First-principles data

Task: estimate the SevenNet-l3i5 (machine-learned potential) result for RbAuS2 in P4/mbm.
Answer: elastic constant C44 5.60 GPa, Poisson's ratio (Hill average) 0.329, longitudinal speed of sound in a polycrystal 2.505 km/s, transverse speed of sound in a polycrystal 1.265 km/s and elastic Debye temperature 140.1 K

Task: estimate the hybrid DFT (HSE06) result for rubidium osmium fluoride (RbOsF6) in No. 148.
Answer: computed band gap 3.67 eV

Q: What does DFT (r2SCAN) give for Ag1 As1 In2 S2 in No. 119 (remark: doubtful: the gap is so narrow that the bands may be inverted)?
A: The electron effective mass is 0.05 electron masses.

Task: estimate the HISS result for the Ba-Ir compound BaIr in No. 194.
Answer: computed band gap 0.00 eV

Q: What does DFT (r2SCAN) give for Cs4ZnSb2 in R-3m?
A: The formation energy is -0.59 eV per atom.

Task: estimate the DFT-LDA result for Zr4Ta4Si3Ge in Amm2.
Answer: computed band gap 0.00 eV

Task: estimate the DFT (PBEsol) result for sodium gadolinium selenide (NaGdSe2) in No. 166 (biaxially strained by -1.6% in the (0001) plane).
Answer: lattice constant a 4.066 Å, lattice constant c 20.89 Å, density 5.634 g/cm³, mean distance to the nearest neighbour 2.889 Å, shortest distance from Na to its first shell of neighbours 2.993 Å and longest distance from Na to its first shell of neighbours 2.993 Å
When unstrained NaGdSe2 (α-NaFeO2 type, R-3m) is measured, a = 4.166, c = 20.82 Å (hexagonal axes).

Task: estimate the DFT (r2SCAN) result for TiSiC2 in P-4m2 (+0.8% uniaxial strain along [100]).
Answer: energy relative to the unstrained cell 0.702 meV/atom and uniaxial stress, positive in tension 2.455 GPa

Q: What does TM give for B2 VRu in Pm-3m (+3% biaxial strain in the (110) plane)?
A: The density of states within about 0.2 eV of the Fermi level is 1.753 states/eV per atom, the mean Fermi velocity is 2.790 10⁵ m/s, the energy relative to the unstrained cell is 29.61 meV/atom and the mean in-plane stress, positive in tension is 10.62 GPa.

Task: estimate the DFT (PBEsol) result for the Mg-Zr-Cu compound MgZrCu in No. 129 (remark: without LO-TO splitting).
Answer: highest zone-center phonon 259 cm⁻¹

Task: estimate the r²SCAN+rVV10 result for Ca1 Cl1 Se1 Tl1 in No. 160.
Answer: hole mass (harmonic mean over directions) 0.701 m_e

Task: estimate the DFT (r2SCAN) result for magnesium mercury zinc oxide (MgHg2Zn2O5) in No. 160.
Answer: volume 13.7 Å³ per atom

Q: What does PET-OMAD-S (machine-learned potential) give for the Y-Ag-Zn compound Y3AgZn2 in No. 164?
A: The formation energy is -0.35 eV per atom.

Task: estimate the rVV10 result for Hf1 S2 Se2 V1 in No. 12 (remark: without LO-TO splitting).
Answer: highest zone-center phonon 320 cm⁻¹

Q: What does r²SCAN+D3(BJ) give for S in No. 67 (pressure: 8 GPa)?
A: The computed band gap is 0.51 eV.
Measurements on S (Fddd) at ambient pressure find a band gap of 2.6 eV (300 K).

Task: estimate the DFT-LDA result for Heusler MnCo2Ti.
Answer: magnetic moment 1.18 μB per atom

Task: estimate the PET-OMat-S (machine-learned potential) result for TiIrFeGe in I-4m2 (remark: without LO-TO splitting).
Answer: highest zone-center phonon 259 cm⁻¹

Task: estimate the DFT-LDA result for francium yttrium oxide (FrYO2) in No. 194.
Answer: electron effective mass 0.40 electron masses

Q: What does hybrid DFT (HSE06) give for Hg3 S3 Se1 Zn1 in No. 160?
A: The computed band gap is 0.38 eV.

Q: What does r²SCAN+rVV10 give for titanium tin platinum selenide (TiSnPt2Se8) in No. 10?
A: The formation energy is -0.62 eV per atom.

Task: estimate the DFT (r2SCAN) result for Ge1 N4 Pb1 Si1 in No. 74.
Answer: formation energy 0.25 eV per atom

Q: What does SCAN+rVV10 give for the Hf-Nb-Sn compound HfNb3Sn2 in No. 38?
A: The density of states within about 0.2 eV of the Fermi level is 0.647 states/eV per atom.

Q: What does HSE12s give for calcium zinc phosphide (CaZnP) in No. 12 (+1% strain applied along the [010] axis) (remark: without LO-TO splitting)?
A: The highest zone-center phonon is 287 cm⁻¹.

Task: estimate the DFT (PBEsol) result for TiAgZn2 in Fm-3m.
Answer: volume 14.9 Å³ per atom

Task: estimate the DFT (PBEsol) result for the Ca-Pt-Sn compound Ca2Pt3Sn in No. 166 (remark: without LO-TO splitting).
Answer: highest zone-center phonon 238 cm⁻¹

Q: What does RPA@r²SCAN give for MgB2C2 in Pnnm?
A: The formation energy is -0.24 eV per atom.

Q: What does MACE-MPA-0 (machine-learned potential) give for strontium aluminum selenide (Sr3Al2Se6) in No. 139?
A: The bulk modulus is 47 GPa.

Task: estimate the optB88-vdW result for lead tin telluride (PbSnTe2) in No. 160 (remark: without LO-TO splitting).
Answer: highest zone-center phonon 129 cm⁻¹
As measured, Pb0.5Sn0.5Te (alloy, cubic rocksalt, Fm-3m) has a highest zone-centre phonon of 41.13 cm⁻¹ (300 K, inelastic neutron scattering).

Q: What does TPSSh give for beryllium silver titanium sulfide (BeAg2TiS4) in No. 121 (-2% strain applied along the [100] axis)?
A: The volume is 20.3 Å³ per atom.

Q: What does DFT (PBEsol) give for ScRh2Ni in P4/mmm?
A: The phonon-limited resistivity at 300 K is 16.6 μΩ cm.

Task: estimate the DFT (PBEsol) result for the Ta-W-Mo compound TaW2Mo in No. 12.
Answer: volume 16.0 Å³ per atom

Q: What does DFT (PBEsol) give for the Au-Ag-In compound AuAgIn4 in No. 123?
A: The bulk modulus is 62 GPa.